First-principles data

Crystal & Space group & Case & Method & V/N [A^3/atom] & experiment \\
\hline
SrI2 & P63/mmc & - & WC & 36.4 & SrI2 (Pbca): volume = 41.18 Å³/atom (diffraction) \\
Ca₂AgBiSe₄ & P2/m, #10 & - & LDA & 24.1 & - \\
MgZnSc4Se8 & F-43m & - & PBEsol & 23.7 & - \\
AgPSe & Pnma, #62 & - & PBEsol & 22.0 & - \\
perovskite SrVO₃ & - & - & vdW-DF2 & 12.2 & volume = 11.33 Å³/atom (diffraction) \\
ZrPdCuIn & F4̄3m, #216 & - & MS-PBEl & 17.1 & - \\
MoFeIr₂ & P4/mmm, #123 & -1.2% uniaxial strain along [001] & r2SCAN+SOC & 13.4 & - \\
MnVB6 & Cm & - & r2SCAN & 7.5 & - \\
CdI2-type silicon disulfide & - & - & LDA & 17.4 & SiS2 (I-42d): volume = 21.34 Å³/atom (diffraction) \\
ordered Sn₂HgS₁.₅Te₁.₅ & Pm, #6 & - & r2SCAN & 29.8 & - \\
NiCuAl & Imma, #74 & at 1.5 GPa & r2SCAN & 12.2 & - \\
trirutile MgBi₂O₆ & - & +3% uniaxial strain along [110] & TM & 13.2 & - \\
AgPtAu₆ & I4/mmm, #139 & - & PBEsol & 16.9 & - \\
NaBaAgHfS₄ & I4̄, #82 & - & HSE06 & 26.0 & - \\
Mo4Ru5Al & P4/mmm & - & PET-OMat-S (machine-learned potential) & 14.6 & - \\
MnIr2Al4 & R-3m & - & PBEsol & 14.7 & - \\
Re₅Al & Cmmm, #65 & - & SevenNet-l3i5 (machine-learned potential) & 15.0 & - \\
C12H10Cl2ZnN2O4 & P-1 & - & r2SCAN+D3(BJ) & 10.3 & - \\
InBr & Cmcm & -3% biaxial strain in the (010) plane & PBEsol & 29.0 & unstrained InBr (Cmcm): volume = 32.67 Å³/atom (diffraction) \\
C₂₄H₁₈N₆ & P1̄, #2 & at 1 GPa & r2SCAN+D3(BJ) & 9.0 & C24H18N6 (P-1) at ambient pressure: volume = 10.20 Å³/atom (298 K, diffraction) \\
hafnium germanate & Cmmm, #65 & - & HSE06 & 10.8 & HfGeO4 (I41/a): volume = 10.34 Å³/atom (diffraction) \\
tetragonal cesium tin bromide & - & - & r2SCAN & 39.3 & - \\
Lu₂SiSe & R3̄m, #166 & - & PBEsol & 22.1 & - \\
Ru9Ni & P-6m2 & -3.6% biaxial strain in the (0001) plane & GFN1-xTB (tight binding) & 13.2 & - \\
chalcopyrite zinc germanium phosphide & I4̄2d, #122 & - & PET-OMat-S (machine-learned potential) & 20.5 & volume = 20.05 Å³/atom (diffraction) \\
MgCd₆S₇ & R3m, #160 & - & PBEsol & 24.5 & - \\
2H-copper gallium oxide & P6₃/mmc, #194 & - & PBEsol & 10.9 & CuGaO2 (R-3m): volume = 11.32 Å³/atom (diffraction) \\
Mo3VS8 & P-6m2 & at 3 GPa & rev-vdW-DF2 & 16.7 & - \\
Ni₄Sn₃Sb & Pmm2, #25 & - & r2SCAN & 17.0 & - \\
Ti₄C₂AsSe & P6̄m2, #187 & - & r2SCAN & 13.3 & - \\
C₁₂H₈AgN₅O₃ & C2, #5 & at 1 GPa & r2SCAN+D3(BJ) & 10.1 & C12H8AgN5O3 (C2) at ambient pressure: volume = 11.46 Å³/atom (293 K, diffraction) \\
ordered AgAlS₀.₅Te₁.₅ & P1, #1 & - & PET-OMat-S (machine-learned potential) & 28.7 & - \\